First-principles data

Ru3Rh [Imm2, No. 44], (100) surface plane, 4.0 Å film by PBEsol => E_vac − EF 4.6 eV
Y3PdCu2 [P4/mmm, No. 123] by rMS-RPBEl => DOS within ~0.4 eV of EF 0.687 states/eV per atom
ordered La4Ge2.5Sn0.5 [I-4, No. 82] by HSE03 => DOS within ~0.4 eV of EF 0.366 states/eV per atom
YGaGe [P3m1] by LAK => DOS within ~0.4 eV of EF 0.174 states/eV per atom
La6GeTe3S2 [C2/m, No. 12], substitutional phosphorus impurity at the tellurium site (site 2 of 2), 1 in 9 by PBEsol => substitution energy E_sub 0.3 eV
InAl2N3 [R3, No. 146], neutral missing nitrogen atom (site 4 of 4), 24-atom cell, from the pure elements by BLYP (remark: doubtful: it includes the strain energy of another functional's geometry) => E_form 5.8 eV
MoMn2Co [Fm-3m], neutral Mo vacancy, 32-atom cell by BEEF-vdW (remark: doubtful) => DOS within ~0.4 eV of EF 0.725 states/eV per atom, near-EF spin polarization 21.98 %, net spin magnetic moment per cell 41.79 μ_B, maximum spin magnetic moment on a single atom 2.473 μ_B
ordered AlP0.25As0.25Sb0.5 [P3m1, No. 156], (11-20) surface plane, 10.3 Å film by HSE06 => ⟨dNN⟩ 2.476 Å, distance between the top and bottom atomic planes of the slab 9.253 Å, shortest nearest-neighbor distance 2.282 Å
LaBiAl2O6 [Imm2, No. 44] by HSE06 => a-axis length 5.365 Å, b 7.522 Å, length of lattice vector c 5.417 Å
ordered Ta0.6Nb0.4W [P2/m, No. 10], (110) surface plane, 9.5 Å film by MACE-MPA-0 (machine-learned potential) => specific surface energy 3.1 J m⁻²
HfZrMoN3 [P63mc], neutral Zr-on-Mo antisite, 48-atom cell, from the pure elements by PET-OMat-S (machine-learned potential) => E_form -4.0 eV
CaAu2Zn2Ga2 [R-3m, No. 166], substitutional silver impurity at the zinc site, 1 in 8 by PBEsol => DOS within ~0.4 eV of EF 0.354 states/eV per atom
Heusler NbCo2Al, substitutional germanium impurity at the aluminum site, 1 in 8 by r²SCAN+rVV10 => substitution energy E_sub 0.5 eV
SrAu3Sn2 [C2/m, No. 12], (100) surface plane, 8.3 Å film by PBEsol (remark: doubtful) => DOS within ~0.2 eV of EF 0.313 states/eV per atom
ordered Mg0.4Cd0.6Te [Imm2, No. 44], (100) surface plane, 6.9 Å film by HISS => computed min. direct gap 2.971 eV; vs observed: Mg0.4Cd0.6Te (alloy, F-43m): band gap = 2.35 eV (film, 5 K)
ordered PbHf0.5Ti0.5O3 [P-1, No. 2], substitutional selenium impurity at the oxygen site (site 6 of 6), 1 in 24 by HSE06 => computed largest Eg near the Fermi energy 3.394 eV, computed electronic gap between occupied and empty levels 3.394 eV